Calculated properties

the (001) germanium surface (10.0 Å film with H-terminated surfaces) was studied in r2SCAN+rVV10, where its electron affinity equals 3.40 eV. Se2S (P1) was studied in optB88-vdW, where its energy of mixing from Se and S in the P3121 structure equals 22.48 meV/atom. A freestanding sheet of SnSb2Te4 (R-3m) (2 ML) was studied in r2SCAN+rVV10, where its electron affinity equals 4.28 eV. When MgGeN2 (Pna21) is measured, the band gap is 4.28 eV (film, optical transmittance). Within HSE06@PBE, magnesium germanium nitride (P3m1) is found to have a calculated band gap of 1.47 eV. the (11-20) Cd5S3SeTe surface (R3m) (4.2 Å thick film) was studied in PBE, where its ionization potential equals 5.64 eV. Within r2SCAN, substitutional W on the Mo site (site 3 of 3) in TiMoN2 (C2/m) (1 in every 8 substituted) is found to have a density of states within about 0.4 eV of the Fermi level of 0.357 states/eV per atom. Within PBEsol, AlVC2 (P63mc) is found to have a lattice constant a of 3.292 Å and a lattice constant c of 9.822 Å. Within PBEsol, a neutral vacant N site (site 2 of 2) in YSc2Al3N6 (C2/m) (supercell size: 36 atoms) is found to have a mean outward shift of the defect site's first shell of neighbours of 0.059 Å and a largest shift of a host atom of 0.148 Å. Within HSE06@PBE, the (11-20) CuPt-ordered GaAlAs2 surface (R3m) (8.1 Å thick film) is found to have a calculated band gap of 1.74 eV. Ti2WSi6 (C222) was studied in PBEsol, where its volume equals 13.6 Å³ per atom. Fe2RhCo (P4/mmm) was studied in PBE, where its net moment equals 2.14 μB per atom. The (010) surface of HfZrNbN3 (Imm2) (6.8 Å film) was studied in r2SCAN, where its work function equals 2.20 eV. The (11-20) surface of Hg2SSe (P3m1) (8.5 Å film) was studied in PBEsol, where its electron affinity equals 4.71 eV. Rh2CoNi2Al5 (C2/m) was studied in PBEsol, where its density of states within about 0.2 eV of the Fermi level equals 0.459 states/eV per atom. Within HSE06@PBE, the (100) SnSiO4 surface (P-421m) (9.1 Å thick film) is found to have an electron affinity of 5.19 eV. Substitutional P on the B site in LiRhB2 (P-6m2) (1 in every 12 substituted) was studied in rSCAN (remark: doubtful: it includes the strain energy of another functional's geometry), where its substitution energy equals 1.02 eV. Substitutional Cu on the Fe site in FeNiSi4 (R-3m) (1 in every 4 substituted) was studied in PBE, where its lattice constant a equals 3.829 Å, its lattice constant c equals 18.78 Å, its mean distance from the doped site to its 8 nearest neighbours equals 2.405 Å and its change in volume per atom equals 1.271 %. PdNiSi (Amm2) was studied in PBEsol, where its lowest optical phonon at the zone centre (negative if imaginary) equals 73.88 cm⁻¹. the (001) NaCl-type cadmium selenide surface (11.5 Å thick film) was studied in PBE, where its surface energy equals 0.21 J/m². Substitutional Bi on the Se site in PbSnSSe (Pmm2) (1 in every 8 substituted) was studied in PBE, where its lattice constant a equals 4.277 Å, its lattice constant b equals 6.005 Å, its lattice constant c equals 4.484 Å, its mean distance from the doped site to its 6 nearest neighbours equals 3.146 Å and its change in volume per atom equals 1.882 %. The (100) surface of HfTiO4 (C2/m) (5.0 Å film) was studied in PW91, where its electron affinity equals 3.67 eV. Within HSE06, the (100) niobium arsenide surface (I41md) (8.6 Å thick film) is found to have a work function of 4.82 eV. the (110) B33 ZrNi surface (Cmcm) (9.3 Å thick film) was studied in PBEsol, where its mean distance to the nearest neighbour equals 2.559 Å, its distance between the film's outermost nuclei equals 8.019 Å and its shortest distance between two atoms equals 2.519 Å. Within revPBE, the (100) surface of CaCo2P2 (I4/mmm) (7.7 Å film) is found to have a calculated band gap of 0.00 eV.